Computed values

Within PBEsol, Sc₃AlO₆ [#148] (temperature: 300) is found to have a lattice thermal conductivity in its best direction at 300 K by the Boltzmann equation in PBEsol of 17.21 W/(m K), a mean lattice thermal conductivity with one isotope of each element at 300 K by the Boltzmann equation in PBEsol of 16.43 W/(m K), a share of the heat-carrying phonons' scattering that is by four-phonon collisions at 300 K by the Boltzmann equation in PBEsol of 2.5 %, a free path beyond which half of the heat is carried at 300 K by the Boltzmann equation in PBEsol of 56.6 nm, a lattice thermal conductivity along a at 300 K by the Boltzmann equation in PBEsol of 17.21 W/(m K) and a lattice thermal conductivity along b at 300 K by the Boltzmann equation in PBEsol of 17.21 W/(m K).
α-strontium metatantalate (temperature: 300) was studied in PBEsol, where its lattice thermal conductivity in its best direction at 300 K by the Boltzmann equation in PBEsol equals 7.75 W/(m K), its mean lattice thermal conductivity with one isotope of each element at 300 K by the Boltzmann equation in PBEsol equals 4.96 W/(m K), its share of the heat-carrying phonons' scattering that is by four-phonon collisions at 300 K by the Boltzmann equation in PBEsol equals 5.3 %, its free path beyond which half of the heat is carried at 300 K by the Boltzmann equation in PBEsol equals 19.8 nm, its lattice thermal conductivity along a at 300 K by the Boltzmann equation in PBEsol equals 3.57 W/(m K) and its lattice thermal conductivity along b at 300 K by the Boltzmann equation in PBEsol equals 7.75 W/(m K).
scheelite-type lutetium vanadate [#88] (temperature: 300, grain: 20) was studied in PBEsol, where its lattice thermal conductivity in its best direction at 300 K by the Boltzmann equation in PBEsol equals 5.88 W/(m K), its mean lattice thermal conductivity with one isotope of each element at 300 K by the Boltzmann equation in PBEsol equals 5.57 W/(m K), its share of the heat-carrying phonons' scattering that is by four-phonon collisions at 300 K by the Boltzmann equation in PBEsol equals 3.3 %, its free path beyond which half of the heat is carried at 300 K by the Boltzmann equation in PBEsol equals 30.2 nm, its lattice thermal conductivity along a at 300 K by the Boltzmann equation in PBEsol equals 5.88 W/(m K) and its lattice thermal conductivity along b at 300 K by the Boltzmann equation in PBEsol equals 5.88 W/(m K). As measured, LuVO4 (zircon type, I41/amd) has a thermal conductivity of 7.96 W/(m K) (along a).
Within PBEsol, 9R-BaGeO3 [R-3m] (temperature: 300) is found to have a lattice thermal conductivity in its best direction at 300 K by the Boltzmann equation in PBEsol of 3.58 W/(m K), a mean lattice thermal conductivity with one isotope of each element at 300 K by the Boltzmann equation in PBEsol of 3.50 W/(m K), a share of the heat-carrying phonons' scattering that is by four-phonon collisions at 300 K by the Boltzmann equation in PBEsol of 11.8 %, a free path beyond which half of the heat is carried at 300 K by the Boltzmann equation in PBEsol of 17.1 nm, a lattice thermal conductivity along a at 300 K by the Boltzmann equation in PBEsol of 3.58 W/(m K) and a lattice thermal conductivity along b at 300 K by the Boltzmann equation in PBEsol of 3.58 W/(m K).
Heusler Fe₂VAl (temperature: 300) was studied in PBEsol (remark: without scattering by electrons), where its lattice thermal conductivity in its best direction at 300 K by the Boltzmann equation in PBEsol equals 68.74 W/(m K), its mean lattice thermal conductivity with one isotope of each element at 300 K by the Boltzmann equation in PBEsol equals 73.06 W/(m K), its lattice thermal conductivity along a at 300 K by the Boltzmann equation in PBEsol equals 68.74 W/(m K), its lattice thermal conductivity along b at 300 K by the Boltzmann equation in PBEsol equals 68.74 W/(m K) and its lattice thermal conductivity along c at 300 K by the Boltzmann equation in PBEsol equals 68.74 W/(m K). In the lab, it shows a thermal conductivity of 26 W/(m K) (polycrystal, 300 K, less the electrons' part, laser flash and 3-omega).
Al2SiTe [I-42d] (temperature: 300) was studied in PBEsol, where its lattice thermal conductivity in its best direction at 300 K by the Boltzmann equation in PBEsol equals 14.19 W/(m K), its mean lattice thermal conductivity with one isotope of each element at 300 K by the Boltzmann equation in PBEsol equals 13.99 W/(m K), its share of the heat-carrying phonons' scattering that is by four-phonon collisions at 300 K by the Boltzmann equation in PBEsol equals 10.5 %, its free path beyond which half of the heat is carried at 300 K by the Boltzmann equation in PBEsol equals 212.5 nm, its lattice thermal conductivity along a at 300 K by the Boltzmann equation in PBEsol equals 14.19 W/(m K) and its lattice thermal conductivity along b at 300 K by the Boltzmann equation in PBEsol equals 14.19 W/(m K).
Cd₂Si₂SbAs₃ [#5] (temperature: 300) was studied in PBEsol, where its lattice thermal conductivity in its best direction at 300 K by the Boltzmann equation in PBEsol equals 5.35 W/(m K), its mean lattice thermal conductivity with one isotope of each element at 300 K by the Boltzmann equation in PBEsol equals 4.87 W/(m K), its share of the heat-carrying phonons' scattering that is by four-phonon collisions at 300 K by the Boltzmann equation in PBEsol equals 17.2 %, its free path beyond which half of the heat is carried at 300 K by the Boltzmann equation in PBEsol equals 161.5 nm, its lattice thermal conductivity along a at 300 K by the Boltzmann equation in PBEsol equals 4.58 W/(m K) and its lattice thermal conductivity along b at 300 K by the Boltzmann equation in PBEsol equals 4.71 W/(m K).
Within PBEsol, Zn₄SeS₃ [#215] (temperature: 300) is found to have a lattice thermal conductivity in its best direction at 300 K by the Boltzmann equation in PBEsol of 20.57 W/(m K), a mean lattice thermal conductivity with one isotope of each element at 300 K by the Boltzmann equation in PBEsol of 21.76 W/(m K), a share of the heat-carrying phonons' scattering that is by four-phonon collisions at 300 K by the Boltzmann equation in PBEsol of 16.1 %, a free path beyond which half of the heat is carried at 300 K by the Boltzmann equation in PBEsol of 303.1 nm, a lattice thermal conductivity along a at 300 K by the Boltzmann equation in PBEsol of 20.57 W/(m K) and a lattice thermal conductivity along b at 300 K by the Boltzmann equation in PBEsol of 20.57 W/(m K).